With DFT-LDA, we obtain for hexagonal diamond Si (space group P63/mmc, no. 194) (-0.5% biaxial strain in the (10-10) plane) a cell volume per atom of 19.4 Å³ per atom. As measured, unstrained Si (Fd-3m) has a volume of 20.02 Å³/atom (300 K, diffraction).